Lu4Te3S2O2 (C2) | PBEsol (remark: doubtful) | CBM effective mass: 0.19 m₀
trigonal SrMg2H6 (#162), (10-11) surface, thickness t = 10.0 Å | PBEsol | surface energy σ: 0.47 J/m^2
SnGeSe4 (C2/c), sheet, 1 layer | N12 | EA: 5.12 eV
La2Cu2O5 (P42/m), Ba substituting for La, 1 in 8 | WC | DOS within ~0.4 eV of E_F: 0.374 states/eV per atom
tetragonal HfTaC2 (#129), (1 0 0) surface, thickness t = 6.4 Å | HSE06 | E_vac − E_F: 3.72 eV
Hf4Nb2TiC7 (Imm2), V substituting for Nb (site 1 of 2), 1 in 4 | r²SCAN | a: 3.205 Å | b: 4.539 Å | c-axis lattice parameter: 22.44 Å | mean dopant–neighbour distance over the 6 closest atoms: 2.222 Å | relative change in mean atomic volume: -1.222 %
Ni5Cu4 (I4/mmm) | PBEsol | a: 7.452 Å | c-axis lattice parameter: 3.479 Å | ρ_calc: 9.413 g/cc | mean NN distance: 2.462 Å | average distance between Cu and its 12 nearest neighbours: 2.483 Å
orthorhombic TcP3 (#62) | LDA (remark: doubtful: it includes the strain energy of another functional's geometry) | ΔE_f: -0.54 eV atom⁻¹
rhombohedral Zr2TiVN4 (#160), (11-20) surface, thickness t = 4.6 Å | r²SCAN | calculated energy band gap: 0.00 eV
RuCu, (11-20)-oriented slab, ≈8 Å thick, Ru → Ir substitution at the outermost Ru sites | PBEsol | mean NN distance: 2.506 Å | thickness excluding van der Waals radii: 6.310 Å | substituent–host nearest-neighbor distance in the film: 2.487 Å
Ni2PtAgCu4 (Pmm2) | r²SCAN | ΔE_f: 0.04 eV atom⁻¹
orthorhombic LaScO3, P dopant on an O site (5-fold site), 4.17% P doping | HSE06 | calculated widest band gap in the vicinity of the Fermi level: 2.533 eV | calculated gap between the highest occupied and lowest unoccupied levels: 1.555 eV | total spin moment per cell: 1 μ_B | largest local magnetic moment (spin contribution): 0.458 μ_B [experiment: undoped LaScO3 (Pnma): band gap = 6.0 eV (onset of optical conductivity)]
trigonal SiSb4Te7 (#164), Bi dopant on a Te site (site 4 of 4), substitution level 1/28 | r2SCAN+rVV10 | a: 4.237 Å | c-axis lattice parameter: 24.01 Å | mean dopant–neighbour distance over the 6 closest atoms: 3.039 Å | relative change in mean atomic volume: -0.817 %
cubic PaO2 (#225), (1 1 1) surface, thickness t = 12.5 Å | HSE06 | E_vac − E_F: 2.51 eV
β-Y2Si2O7 (#12), Sn dopant on a Si site, substitution level 1/6 | LDA (remark: doubtful: it includes the strain energy of another functional's geometry) | substitution energy E_sub: 5.09 eV
orthorhombic Na2FeBr4 (#65) | SCAN+rVV10 | calculated widest band gap in the vicinity of the Fermi level: 1.167 eV | calculated gap between the highest occupied and lowest unoccupied levels: 1.167 eV